{"compound": "cubic SrF₂(110)/β-ZrMo₂O₈(001) heterostructure", "method": "r2SCAN+rVV10 with HSE06 band edges", "valence band offset E_v(SrF₂) − E_v(ZrMo₂O₈) [eV]": -1.13, "conduction band offset E_c(SrF₂) − E_c(ZrMo₂O₈) [eV]": 3.61}
{"compound": "La₀.₉Y₀.₁O₁.₀₉N₀.₂₇–4H-SiC interface", "method": "dielectric-dependent PBE0", "remark": "a learned potential made the glass", "calculated band gap of the dielectric [eV]": 3.34}
{"compound": "L12 NbRh₃(100) covered by bcc Cs(100)", "method": "r2SCAN+rVV10", "interface separation energy [J/m^2]": 1.33, "minimum atom–atom distance between film and substrate [Å]": 2.97, "contact potential V_c [eV]": -2.64}
{"compound": "monolayer WSSe stacked on monolayer PdS₂", "method": "r2SCAN+rVV10", "interlayer binding energy [meV/Å²]": 16.7, "vdW gap width [Å]": 3.33, "interface dipole Δ [eV]": -0.0252}
{"compound": "rock-salt LiF(100)/trigonal La₂O₂Se(011̄1) heterostructure", "method": "r2SCAN+rVV10 with HSE06 band edges", "valence band offset E_v(LiF) − E_v(La₂O₂Se) [eV]": -4.69, "conduction band offset E_c(LiF) − E_c(La₂O₂Se) [eV]": 3.89}
{"compound": "rock-salt LiH(100) covered by pyrite-type CuS₂(100)", "method": "r2SCAN+rVV10", "minimum atom–atom distance between film and substrate [Å]": 2.62, "interface dipole Δ [eV]": 0.494}
{"compound": "tetragonal BaSrTi₂O₆(110) [perovskite (100)]/tetragonal BaTiO₃(100) heterostructure", "method": "r2SCAN+rVV10 with HSE06 band edges", "valence band offset E_v(BaSrTi₂O₆) − E_v(BaTiO₃) [eV]": -0.0865, "conduction band offset E_c(BaSrTi₂O₆) − E_c(BaTiO₃) [eV]": -0.0656}
{"compound": "cubic FeCo(110) on a perovskite GdScO₃(001) substrate", "method": "r2SCAN+rVV10 with HSE06 band edges", "remark": "this method failed a lab check: a barrier's change between two metals on one substrate; 4f levels left out", "barrier height Φ_Bn [eV]": 3.17, "barrier height Φ_Bp [eV]": 3.12}
{"compound": "strontium zincate", "space_group": "Pnma, #62", "method": "HSE06", "calculated smallest valence-to-conduction band separation at the same k-point [eV]": 3.85, "experiment": "SrZnO2 (Pnma): band gap 3.95 eV (nanostructure, optical absorption edge)"}
{"compound": "tetragonal MoSi₂(001) on a cubic Cs₂PbCl₆(100) substrate", "method": "r2SCAN+rVV10 with HSE06 band edges", "remark": "this method failed a lab check: a barrier's change between two metals on one substrate", "barrier height Φ_Bn [eV]": 0.460, "barrier height Φ_Bp [eV]": 1.96}
{"compound": "Imma Zn2SnO4(010) [spinel (110)] on Pm-3m BaSnO3(110)", "method": "r2SCAN+rVV10", "interface separation energy [J/m^2]": 2.19, "minimum atom–atom distance between film and substrate [Å]": 2.00, "interface dipole Δ [eV]": -0.508}
{"compound": "L12 VRh₃(100) on an orthorhombic AlGaN₂(100) [wurtzite (11-20)] substrate", "method": "r2SCAN+rVV10 with HSE06 band edges", "remark": "this method failed a lab check: a barrier's change between two metals on one substrate", "barrier height Φ_Bn [eV]": 1.85, "barrier height Φ_Bp [eV]": 2.54}